Simulation summary

| formula | space group | case | method | remark | result | experiment |
|---|---|---|---|---|---|---|
| NaMo$_{6}$S$_{8}$ | No. 148 | - | GGA-PBEsol | - | min. plasma freq. over all directions 1.77 eV; largest principal plasma frequency 1.99 eV; root-mean-square band velocity at E$_{F}$ 2.27 10⁵ m/s; bulk resistivity times mean free path, ρ$_{0λ}$ 34.1 10⁻¹⁶ Ω m²; ρλ along the best axis 30.3 10⁻¹⁶ Ω m²; product of bulk resistivity and mean free path along the least favourable axis 36.5 10⁻¹⁶ Ω m² | - |
| LiBF$_{4}$ (lithium borofluoride) | No. 173 | - | r2SCAN+rVV10 | - | calculated band gap 8.86 eV | - |
| CsBeF$_{3}$ | No. 36 | - | r²SCAN | - | volume per atom 18.3 Å³ per atom | CsBeF3 (Pnma): volume = 18.54 Å³/atom (diffraction) |
| Y$_{3}$Ru$_{2}$Ge$_{3}$ | No. 63 | - | r2SCAN+rVV10 | - | transport spin polarization (negative if minority spins dominate) 0.0 %; root-mean-square band velocity at E$_{F}$ 3.02 10⁵ m/s; min. plasma freq. over all directions 1.76 eV; bulk resistivity times mean free path, ρ$_{0λ}$ 33.6 10⁻¹⁶ Ω m²; ρλ along the best axis 21.9 10⁻¹⁶ Ω m²; product of bulk resistivity and mean free path along the least favourable axis 48.1 10⁻¹⁶ Ω m² | - |
| Lu(IO$_{3}$)(OH)$_{2}$ | No. 1 | - | HSE | - | calculated band gap 4.94 eV | - |
| Mg$_{2}$PdIn$_{2}$ | No. 123 | - | r2SCAN+rVV10, from the optical spectrum | - | Drude plasma frequency 6.70 eV | - |
| Fe2MnSi | P4/mmm | - | GGA-PBEsol | - | lowest principal resistivity ρ$_{min}$ at 300 K (phonon scattering only) 30.68 uOhm cm; mean spin polarization of the phonon-limited electrical conductivity 6 %; magnitude of the average transport spin polarization (electron–phonon scattering only) 6 %; maximum spin polarization of the phonon-limited current over all directions 9 % | - |
| H$_{3}$AsO$_{3}$ (arsenic trihydroxide) | No. 147 | - | r2SCAN+rVV10 | - | ΔH$_{f}$ -1.09 eV atom⁻¹ | - |
| BaMg$_{2}$P$_{2}$ | No. 139 | carriers: holes | a calculation of masses (PBEsol's bands fitted to HSE06's, with spin-orbit coupling) | - | assured HSE06 complexity factor for holes 4.5; smallest HSE06 direct gap between the top two valence bands near the band edge 0.81 eV | - |
| AuGe$_{2}$Te$_{3}$ | No. 164 | - | r²SCAN | - | magnetic moment 0.00 Bohr magnetons per atom | - |
| LiWO$_{3}$(OH)·H$_{2}$O | No. 7 | - | HSE | - | calculated band gap 4.00 eV | - |
| MgPtSi | No. 62 | - | r²SCAN | - | solar absorptivity of a planar surface 30 %; −ε′/ε″ (633 nm) 1.28; reflectance at 633 nm 74 %; visible light transmission (VLT) at 10 nm film thickness 40 % | - |
| Ho$_{6}$WO$_{12}$ | No. 148 | - | HSE | 4f levels left out | calculated smallest valence-to-conduction band separation at the same k-point 4.51 eV | - |
| InGeSbO$_{6}$ | No. 102 | temperature: 300, bands: hse06, carriers: holes, doping: 19 | AMSET (r2SCAN's bands fitted to HSE06's, with spin-orbit coupling) | - | S (AMSET, p = 10¹⁹ cm⁻³, T = 300 K) 307 μV/K; AMSET power factor S²σ at optimal hole doping at 300 K 5.1 μW/(cm K²); p-type zT_max at 300 K for an assumed κ$_{lat}$ 0.13 | - |
| GaTeCl | No. 58 | - | r2SCAN+D4 | without LO-TO splitting | highest optical phonon frequency at Γ 372 cm^-1 | - |
| Ni$_{3}$InPbS$_{2}$ | No. 166 | - | GGA-PBEsol | - | intrinsic resistivity at 300 K 36.5 uOhm cm | - |